DFT results

Formula & Space group & Method & V/N [Å³ per atom] & observed \\
\hline
orthorhombic YbNi4Si & Cmmm & PBEsol & 13.0 & - \\
PtZn3 & Pm-3n & r2SCAN & 14.4 & - \\
cubic Ti3TaC4 & Pm-3m & r2SCAN & 10.4 & - \\
tetragonal BaLa6ThAs7O & P4/mmm & r2SCAN+rVV10 & 28.3 & - \\
tetragonal Co2Ni2Ga & I4/mmm & r2SCAN & 11.3 & - \\
orthorhombic RhPd2Au3Be4 & Amm2 & r2SCAN & 12.6 & - \\
hexagonal Zr5Ge3 & P63/mcm & r2SCAN & 19.9 & - \\
TlAuSe & Cmcm & r2SCAN & 29.6 & - \\
Cu(NO3)2 & P-1 & r2SCAN+U+rVV10 & 12.7 & Cu(NO3)2 (Pmn21): volume = 12.92 Å³/atom (diffraction) \\
Y7PuB16 & P6/mmm & r2SCAN & 12.2 & - \\
monoclinic Li2Sc3Zr5N9 & Pm & r2SCAN & 11.3 & - \\
tetragonal Mg2HfPd2 & I4/mmm & r2SCAN & 17.8 & - \\
rhombohedral Ag4Zn4Sn3O12 & R3m & HSE06 & 13.8 & - \\
triclinic Li3Y7Ge2S8 & P1 & r2SCAN & 22.1 & - \\
tetragonal MgCo2Al6O12 & I41/amd & r2SCAN+U & 9.5 & - \\
CsCa8Ga9Ta2Si6TeO42 & C2 & r2SCANh & 12.6 & - \\